Computed values

According to PBEsol, SrCrF₆ (space group R3̄m) has a calculated band-gap energy of 0.00 eV. In experiments on unstrained C4H10N2O4 (P212121), the optical gap is 5.1 eV (single crystal, UV-vis absorbance and diffuse reflectance edge). According to DD-RSH-CAM, C₄H₁₀N₂O₄ (space group P2₁2₁2₁) ((001) plane strained biaxially by -0.5%) has a calculated band-gap energy of 9.66 eV. According to GW (G₀W₀@LDA), K₃SF (space group Pm3̄m) has a calculated band-gap energy of 4.30 eV. At the rMS-RPBEl level, Ti₂CrMo (space group P4/mmm) (lattice fixed to that of V₂CrMo) shows a calculated band-gap energy of 0.00 eV. According to HSEsol, Al₄As₃Sb (space group R3m) has a calculated band-gap energy of 1.18 eV. At the HSE06 level, Au₃TeO₃F₃ (space group R3) (lattice fixed to that of Ag₃TeO₃F₃) shows a calculated band-gap energy of 0.00 eV. According to HSE06, MgHgGe₂P₄ (space group I4̄) has a calculated band-gap energy of 1.83 eV. According to PBEsol, CaIn2 (space group P63/mmc) has a calculated band-gap energy of 0.00 eV. At the LDA level, TiS₅ (space group Cmcm) shows a calculated band-gap energy of 0.00 eV. At the HSE06 level, Ti₂PtNiCu₂Al₂ (space group P4̄m2) shows a calculated band-gap energy of 0.00 eV. According to HSE06, Tl4AsP3S8Se8 (space group C2) (on the lattice of In4AsP3S8Se8) has a calculated band-gap energy of 1.74 eV. At the LDA level, TiSe₃ (space group Cmcm) (lattice fixed to that of TiS₃) shows a calculated band-gap energy of 0.00 eV. At the HSE06 level, MgPb₄S₅ (space group R3̄m) (-1.5% strain along [112̄0], no Poisson relaxation) shows a calculated band-gap energy of 0.62 eV. Experiment gives unstrained AlPO4 (phase not stated) an optical gap of 8.1 eV. According to HSE06@PBE, β-quartz-type AlPO₄ (+2% biaxial (0001) strain at constant perpendicular cell length) has a calculated band-gap energy of 7.28 eV. At the sX-LDA level, Ti₂WS₂Se₄ (space group P3m1) (remark: doubtful: so small a gap may close between the k-points) shows a calculated band-gap energy of 0.08 eV. At the HSE06 level, RaCrS₂ (space group P4/nmm) (+4.5% biaxial (001) strain at constant perpendicular cell length) (remark: doubtful) shows a calculated band-gap energy of 0.86 eV. According to r2SCAN, BeAg₂SnTe₄ (space group Ama2) (remark: doubtful: the gap is so narrow that the bands may be crossed or inverted) has a calculated band-gap energy of 0.08 eV. According to AM05, MgLaFe (space group C2/m) (2 GPa) has a calculated band-gap energy of 0.00 eV. According to r²SCAN+SOC, Re₃Si (space group Fm3̄m) has a calculated band-gap energy of 0.00 eV. According to GW (G₀W₀@HSE06), Cs2PbF6 (space group Fm-3m) has a calculated band-gap energy of 8.11 eV. According to r²SCAN-L, PbCd₂SnSe₄ (space group Pmmm) has a calculated band-gap energy of 0.00 eV. When SiO2 (quartz, P3121) is measured, the band gap is 9.0 eV (approximate). According to HSE06, SiO₂ (space group P1) has a calculated band-gap energy of 7.57 eV. At the HSE06 level, Cr2AuN (space group Pmmn) (remark: not the ground state; doubtful) shows a calculated band-gap energy of 0.00 eV. At the HSE06 level, Ge₃Si₃C₂ (space group Pm) ((001) plane strained biaxially by +0.5%) shows a calculated band-gap energy of 0.00 eV. According to r²SCAN+rVV10, CSe (space group Pnma) (1 GPa) has a calculated band-gap energy of 2.10 eV. At the LDA level, MoPbO₂ (space group P3m1) shows a calculated band-gap energy of 0.00 eV. According to HSE12s, TiSe (space group P6̄m2) (lattice fixed to that of ZrSe) has a calculated band-gap energy of 0.00 eV. According to HSE06, SnC2O4 (space group C2/c) has a calculated band-gap energy of 3.73 eV. At the DD-RSH-CAM level, N2O (space group Pnma) shows a calculated band-gap energy of 11.28 eV. At the WC level, TaNi7 (space group Fm-3m) (+3% uniaxial strain along [110]) shows a calculated band-gap energy of 0.00 eV. At the r2SCAN level, InCu₇O₄ (space group C2/m) shows a calculated band-gap energy of 0.53 eV. At the sX-LDA level, Ba₂Cu₂Te₂Se (space group C2/m) shows a calculated band-gap energy of 1.58 eV.